Calculated properties

With PET-OMAD-S (machine-learned potential), we obtain for VTiCN (P4/mmm) a V/N of 9.1 Å³/atom.
Calculations on KLaCr2O6 (P4/mmm) (4 GPa) with PBE yield a V/N of 11.2 Å³/atom.
Calculations on YSc2GaN4 (Cm) with PBEsol yield a shortest Sc nearest-neighbour distance of 2.125 Å and a longest Sc–neighbour distance in the first coordination sphere of 2.403 Å.
With rVV10, we obtain for Ti3AlN4 (R-3m) an electronic DOS in a window of about ±0.2 eV centered on the Fermi energy of 0.386 states/eV per atom.
Calculations on CoPbH3 (Cmcm) (-1.2% biaxial strain in the (010) plane) with rVV10 yield a lattice constant a of 3.261 Å, a c-axis lattice parameter of 5.012 Å, a crystal density of 7.737 g/cm³, a mean NN distance of 1.495 Å and a longest H–neighbour distance in the first coordination sphere of 1.632 Å.
With LDA, we obtain for 15R-carborundum (R3m) a V/N of 10.3 Å³/atom. Measurements on SiC (P3m1) find a volume of 10.35 Å³/atom (diffraction).
Calculations on ordered Mg0.5Zn0.5O (Pmc2_1) (+3% [100] uniaxial strain) with rigid-ion Morse (force field) yield a lowest zone-centre optic mode frequency (negative when imaginary) of 104.1 cm^-1.
Calculations on Ag2KVF6 (Fm-3m) with PBEsol yield an electronic DOS in a window of about ±0.2 eV centered on the Fermi energy of 0.789 states/eV per atom, a spin polarization near E_F of 90.39 % and a highest spin magnetic moment among all atomic sites of 1.367 Bohr magnetons.
With PBEsol, we obtain for CdBe3Te4 (Cm) a harmonic mean of the directional hole effective masses of 0.355 m_e, a G_H of 28.17 GPa, a Hill-averaged Young's modulus of 71.90 GPa, a Poisson's ratio (Hill) of 0.276 and a polycrystalline longitudinal sound velocity of 4.103 km/s.
With PBEsol+SOC, we obtain for ordered Sn0.5Ge0.5Te (P4/mmm) (remark: doubtful: it includes the strain energy of another functional's geometry) a heat of formation of -0.14 eV per atom.
Calculations on BaNi2As2 (C2/m) (ε_biax = +1% in the (001) plane) with PBE yield a V/N of 20.7 Å³/atom.
With SevenNet-l3i5+D3(BJ) (machine-learned potential), we obtain for GeSi3O8 (Cmmm) (+1.12% shear strain between [010] and [001]) an E_strained − E_unstrained of 0.557 meV/atom and a shearing stress (τ) of 1.930 GPa.
With PBE, we obtain for TiPt3Al2 (P-3m1) a V/N of 15.3 Å³/atom.
With PET-MAD-S 1.6 (machine-learned potential), we obtain for TiWO4 (Cmmm) (remark: without LO-TO splitting) a highest phonon wavenumber at q = 0 (without LO–TO splitting) of 693 cm^-1.
Calculations on magnesium carbodiimide (MgCN2) (R-3m) with r²SCAN yield a lowest zone-centre optic mode frequency (negative when imaginary) of 263.1 cm^-1.
With PBE, we obtain for Ni4InGaAl2 (Pmmm) a V/N of 13.2 Å³/atom.
Calculations on Zn2In2O5 (P6_3/mmc) with PBE (remark: doubtful) yield a relative permittivity ε_r (electronic contribution, averaged over directions) of 5.522 and a long-wavelength refractive index n_∞ averaged over polarisation directions of 2.350. Measurements on Zn2In2O5 (phase not stated) find a refractive index of 2.4 (film, approximate value).
Calculations on xanthoconite silver orthothioarsenite (-1% [001] uniaxial strain) with r²SCAN yield a lattice constant a of 12.01 Å, a lattice constant b of 6.392 Å, a c-axis lattice parameter of 16.78 Å, a crystal density of 5.418 g/cm³, a mean NN distance of 2.360 Å and a shortest Ag nearest-neighbour distance of 2.462 Å. In experiments on Ag3AsS3 (C2/c), a = 12.02, b = 6.262, c = 17.08 Å (structure refinement, on the paper's own axes). In experiments on unstrained Ag3AsS3 (xanthoconite, C2/c), the density is 5.54 g/cm³.
Calculations on NbBGe2 (R3m) with PET-OMat-S (machine-learned potential) yield an elastic stiffness c11 of 180.8 GPa, an elastic stiffness c12 of 84.86 GPa, an elastic stiffness c13 of 55.04 GPa, an elastic stiffness c33 of 138.4 GPa and an elastic stiffness c44 of -114.3 GPa.
Calculations on Pt2Pd2GeSi3 (Pm) with r²SCAN yield a heat of formation of -0.57 eV per atom.
With PBE, we obtain for Ca3Co3Sb4 (I-42d) a highest spin magnetic moment among all atomic sites of 0.940 Bohr magnetons.
With HSE06, we obtain for ordered Zr0.5Ti0.5O2 (Cmmm) (ε_biax = +1.6% in the (100) plane) a calculated minimum direct band gap of 3.643 eV. Experiment gives unstrained Zr0.5Ti0.5O2 (alloy, Pbcn) a band gap of 3.65 eV (diffuse reflectance at room temperature).
Calculations on H12CuSnN2O6 (P-1) (ε_biax = -1.5% in the (100) plane) with r2SCAN+D3(BJ) (remark: doubtful) yield an effective mass of electrons of 3.51 m_e.
Calculations on a sheet of GeSb2Se2Te2 (-0.75% biaxial strain in its plane) with PBEsol (remark: doubtful) yield an electron affinity χ of 5.13 eV.
Calculations on Co2NiCu (P-6m2) with EAM (force field) yield a K_0 of 158 GPa.
With PBEsol+D3(BJ), we obtain for Sn3As4 (P-43m) a harmonic mean of the directional hole effective masses of 0.315 m_e, a G_H of 25.31 GPa, a Hill-averaged Young's modulus of 64.56 GPa, an elastic stiffness c11 of 70.40 GPa and an elastic stiffness c12 of 36.69 GPa.
Calculations on Ca2HfSnO6 (I4/m) with HSE06@PBE yield a calculated bandgap of 5.64 eV.
Calculations on MgGeC2N4 (C2/m) (at the lattice parameters of MgSnC2N4) with PBE yield an effective mass of electrons of 0.45 m_e.
Calculations on BaSnBr4 (P4/nmm) (at the lattice parameters of PbSnBr4) with HSE06@PBE yield a calculated minimum direct band gap of 3.558 eV.
With PBE, we obtain for LaSbSc2O6 (R32) (remark: doubtful: it includes the strain energy of another functional's geometry) a heat of formation of -2.98 eV per atom.
With SCAN, we obtain for HCdOCl (P6_3mc) a V/N of 14.9 Å³/atom. Experimentally, it has a volume of 14.87 Å³/atom (diffraction).
Calculations on SnSi5C3Ge3 (P3m1) (+1% [0001] uniaxial strain) with PBE yield a V/N of 16.8 Å³/atom.